At the TM level, GaCl (gallium monochloride) in Cmcm, no. 63 (+1.6% strain along [001], no Poisson relaxation) shows a calculated smallest direct gap of 0.333 eV.
At the DFT-PBEsol level, K2GeMoN4 in I-4, no. 82 shows a static permittivity of 15.5.
At the DFT (r2SCAN) level, Ta2CoAl3 in R-3m, no. 166 shows a resistivity from phonons at 300 K (in the basal plane) of 44.07 μΩ cm, a resistivity from phonons at 300 K (along c) of 33.39 μΩ cm, an electron-phonon coupling constant λ of 0.386 and an electrons' mean free path at 300 K of 3.775 nm.
At the DFT (r2SCAN) level, Hg3Zn3SeTe5 in P3m1, no. 156 shows a density of 6.770 g/cm³, a mean distance to the nearest neighbour of 2.687 Å, a lattice constant a of 4.418 Å, a lattice constant c of 21.99 Å and a mean distance from the Hg site to its 4 nearest neighbours of 2.788 Å.
At the hybrid DFT (HSE06) level, MnAu4 in I4/m, no. 87 (same cell size and shape as TiAu4) shows a density of states within about 0.2 eV of the Fermi level of 0.237 states/eV per atom, a spin polarisation near the Fermi level of -3.67 % and a largest spin moment on one atom of 4.511 μB. As measured, unstrained MnAu4 (I4/m) has an ordered moment of 4.15 μB (for Mn).
According to DFT (r2SCAN), SiC (silicon carbide) in Imm2, no. 44 ((001) in-plane biaxial strain of +1.5%) has a calculated band gap of 0.47 eV. Measurements on unstrained SiC (8-layer polytype, P63mc) find a band gap of 2.8 eV (optical).
According to DFT-PBEsol, MgY2SiN4 in I-42m, no. 121 has a lowest optical phonon at the zone centre (negative if imaginary) of 166.3 cm⁻¹, a mean electronic relative permittivity of 6.225, a long-wavelength refractive index (mean over directions) of 2.495 and a birefringence (extraordinary less ordinary index) of 0.073.
According to DFT-PBEsol, ordered Cd0.2Mg0.6Zn0.2S0.4Te0.6 in Cm, no. 8 ((001) biaxial strain, ε∥ = -2.4%, ε⊥ = 0) (remark: doubtful) has a mean electronic relative permittivity of 6.239 and a long-wavelength refractive index (mean over directions) of 2.498.
According to DFT (r2SCAN), AlNiCu in P4mm (remark: without LO-TO splitting) has a top optical phonon of 337 cm⁻¹.
According to LAK, AuLi2Zn in F-43m, no. 216 has a calculated band gap of 0.00 eV.
According to r²SCAN-L, ordered In0.5Al0.5Pb in P4/mmm, no. 123 has a density of states within about 0.2 eV of the Fermi level of 0.469 states/eV per atom and a mean Fermi velocity of 9.698 10⁵ m/s.
At the Hartree-Fock level, ordered Hg0.4Zn0.6Se0.8Te0.2 in R3m, no. 160 ((0001) in-plane biaxial strain of -0.5%) shows an energy relative to the unstrained cell of 0.450 meV/atom and a mean in-plane stress, positive in tension of -0.509 GPa.
According to rev-vdW-DF2, Rb2TaSBr5 in I4mm, no. 107 (remark: without LO-TO splitting) has a top optical phonon of 465 cm⁻¹.
At the DFT (r2SCAN) level, K4HgSb2 in R-3m, no. 166 (remark: without LO-TO splitting) shows a top optical phonon of 189 cm⁻¹.
According to SevenNet-0 (machine-learned potential), In4NPAs2 in R3m has an energy of formation of 0.00 eV per atom.
According to r²SCAN+D3(BJ), LiIrTe2 in R-3m, no. 166 has a hole mass (harmonic mean over directions) of 0.564 m_e.